Simulation summary

At the r2SCAN+rVV10 level, the (10-10) surface of Cu6InGe (P-6m2) shows a surface energy per unit area of 1.27 J/m2.
At the r2SCAN meta-GGA level, NiSi2/BAs(001) shows a specific interfacial energy of 1.03 J/m2.
At the r2SCAN+rVV10 level, R-3m LiPb(10-11) on P21/c LaVO4(001) (remark: this method failed a lab check: work of separation) shows a work of separation of 1.02 J/m2.
According to r2SCAN+rVV10, single-layer MoSe2 contacted by W(110) has a Wad (unrelaxed) of 1.45 J/m2, an interfacial separation d_int of 2.48 Å, a WF of the contact of 5.10 eV and a VL shift on addition of the two-dimensional layer of -0.565 eV.
At the r2SCAN+rVV10 level, the cubic CoSi2(110)/cubic Mo3Ga(100) interface shows a work of separation of 3.85 J/m2, a shortest nearest-neighbour distance across the interface of 2.28 Å and a contact potential difference Φ(CoSi2) − Φ(Mo3Ga) of 0.781 eV.
According to HSE06 + spin-orbit coupling, AlAsSb (Sb content 6.25%)/GaAs, (001) orientation, at the in-plane lattice constant of AlAs0.9375Sb0.0625 has a ΔEc (GaAs relative to AlAs0.9375Sb0.0625) of -0.180 eV, a ΔEv (AlAs0.9375Sb0.0625 relative to GaAs) of -0.483 eV, a calculated band gap Eg of AlAs0.9375Sb0.0625 of 1.86 eV and a calculated band gap Eg of GaAs of 1.19 eV.
According to r2SCAN+rVV10 with HSE06 band edges, hexagonal K3As(0001) deposited on rhombohedral MgPSe3(0001) has a ΔEv (K3As relative to MgPSe3) of 1.73 eV and a ΔEc (K3As relative to MgPSe3) of -0.543 eV.
At the r2SCAN+rVV10 with HSE06 band edges level, tetragonal Sr3Ti2O7(001) deposited on cubic SrTiO3(100), coincidence cell 2 shows a ΔEv (Sr3Ti2O7 relative to SrTiO3) of -0.137 eV and a ΔEc (Sr3Ti2O7 relative to SrTiO3) of -0.0199 eV.
According to r2SCAN meta-GGA, Zr2MoPd (P4/mmm) has a mass density of 8.62 g/cm³, an energy relative to competing phases of -6 meV per atom, a cohesive energy of 5.69 eV atom⁻¹ and an electronic DOS g(EF) of 0.61 per eV per atom.
According to r2SCAN+rVV10, the bcc Mo(100)/fcc Al(100) interface has a work of separation of 4.59 J/m2, a shortest nearest-neighbour distance across the interface of 2.63 Å and a contact potential difference Φ(Mo) − Φ(Al) of -0.311 eV.
At the r2SCAN+rVV10 level, the cubic YPd3(100)/trigonal CaZn2P2(0001) interface (remark: this method failed a lab check: work of separation) shows a work of separation of 2.10 J/m2.
According to r2SCAN+rVV10, PbBi2S4 (2L) has a kn of 36.1 GPa/nm, a tangential stiffness of 16.4 GPa/nm and a vertical distance between the layers' facing surface atoms of 2.76 Å.
According to r2SCAN+rVV10, P-3m1 CaCd2P2(10-11) on Fd-3m Si(111), fit 3 has a shortest nearest-neighbour distance across the interface of 2.34 Å.
At the r2SCAN+rVV10 level, I-42d AgGaTe2(101) on I41/a ZrGeO4(112) shows a work of separation of 0.559 J/m2, a shortest nearest-neighbour distance across the interface of 1.85 Å and an interfacial dipole shift of -0.490 eV.
At the r2SCAN+rVV10 level, the hexagonal Mg(0001)/rhombohedral Bi2Te2Se(0001) interface (remark: this method failed a lab check: work of separation) shows a work of separation of 0.467 J/m2.
According to r2SCAN+rVV10 with HSE06 band edges, cubic TiC(100)/antifluorite Be2C(111) (remark: this method failed a lab check: a barrier's change between two metals on one substrate) has a ΦBn of 1.57 eV and a ΦBp of 0.338 eV.
At the r2SCAN+rVV10 level, the tetragonal Sn(110)/B2 HoRh(111) interface shows a work of separation of 3.11 J/m2, a shortest nearest-neighbour distance across the interface of 2.62 Å and a contact potential difference Φ(Sn) − Φ(HoRh) of 0.542 eV.
At the r2SCAN+rVV10 level, the cubic InP(110)/SiO2(100) [P41212] interface shows a shortest nearest-neighbour distance across the interface of 1.66 Å.
At the r2SCAN+rVV10 with HSE06 band edges level, single-layer WSi2N4 contacted by 1T-TaS2 (remark: this method failed a lab check: a barrier's change between two contacts, against spectra) shows a ΦBn of 2.17 eV and a ΦBp of 0.526 eV.
At the r2SCAN+rVV10 with HSE06 band edges level, orthorhombic CaSO4(100) deposited on tetragonal Bi2O2Te(101) shows a ΔEv (CaSO4 relative to Bi2O2Te) of -4.76 eV and a ΔEc (CaSO4 relative to Bi2O2Te) of 3.25 eV.
According to r2SCAN+rVV10, P-1 In4Sn3O12(01-1) on Pnnm PtO2(110) has a work of separation of 2.03 J/m2, a shortest nearest-neighbour distance across the interface of 1.95 Å and an interfacial dipole shift of -1.29 eV.
According to r2SCAN+rVV10, the bcc Cr(110)/fcc Au(110) interface, coincidence cell 3 has a work of separation of 3.45 J/m2, a shortest nearest-neighbour distance across the interface of 2.58 Å and a contact potential difference Φ(Cr) − Φ(Au) of -0.142 eV.
At the r2SCAN+rVV10 level, the hexagonal HfB2(11-20)/trigonal SrMg2As2(10-11) interface (remark: this method failed a lab check: work of separation) shows a work of separation of 1.56 J/m2.
At the r2SCAN+rVV10 level, the η′-Cu6Sn5(110)/rhombohedral RbSmS2(10-11) interface (remark: this method failed a lab check: work of separation) shows a work of separation of 0.686 J/m2.
At the r2SCAN+rVV10 level, C2/m TaTe2(20-1) on P42/mnm TiO2(101) (remark: this method failed a lab check: work of separation) shows a work of separation of 0.312 J/m2.
At the DD-r2SCANH with spin-orbit coupling level, AgCuGa2Se4 (I-4) shows a calculated E_gap of 1.25 eV.
At the r2SCAN+rVV10 level, the tetragonal Cu2CdSnS4(001)/cubic GaAs(110) interface, coincidence cell 2 shows a work of separation of 0.418 J/m2 and a shortest nearest-neighbour distance across the interface of 2.43 Å.
According to r2SCAN+rVV10, the interface between CuAu(101) and PbF2(111) (fluorite structure) (remark: this method failed a lab check: a work of adhesion's change between two substrates) has a work of separation of 0.630 J/m2, an effective work of adhesion min(W_sep, 2γ_metal) of 0.634 J/m2 and an angle of contact of 123 °.
According to r2SCAN+rVV10, the cubic LaZn(100)/orthorhombic SiSe2(010) interface has a shortest nearest-neighbour distance across the interface of 2.84 Å and an interfacial dipole shift of -1.65 eV.
According to r2SCAN+rVV10, the interface between Cu(001) and ZnF2(110) (rutile structure) (remark: this method failed a lab check: a work of adhesion's change between two substrates) has a work of separation of 0.780 J/m2, an effective work of adhesion min(W_sep, 2γ_metal) of 0.780 J/m2 and an angle of contact of 128 °.
According to r2SCAN+rVV10, the cubic ZnS(110)/rhombohedral Bi2Te3(0001) interface has a work of separation of 0.261 J/m2, a shortest nearest-neighbour distance across the interface of 3.21 Å and an interfacial dipole shift of 0.349 eV.
According to DFT (PBEsol), cubic perovskite BaNbO3 (Pm-3m) has an average volume per atom of 13.5 Å3/atom. Experiment gives it a volume of 13.18 Å³/atom (diffraction).